Calculated properties

We ran MACE-MPA-0 (machine-learned potential) on ordered In$_{0.2}$Ga$_{0.4}$Al$_{0.4}$As$_{0.8}$P$_{0.2}$ in Cm and found that its cell volume per atom is 24.0 Å³/atom. When rock-salt HfN in Fm-3m is calculated with SevenNet-0 (machine-learned potential), the cell volume per atom is 11.7 Å³/atom. Experiment gives HfN (Fm-3m) a volume of 11.53 Å³/atom (diffraction). We ran PET-OMAD-S (machine-learned potential) on Ga$_2$In$_2$N$_3$As in Cm and found that its cell volume per atom is 15.9 Å³/atom. We ran LDA on Cu$_4$Ni in C2/m and found that its cell volume per atom is 10.7 Å³/atom.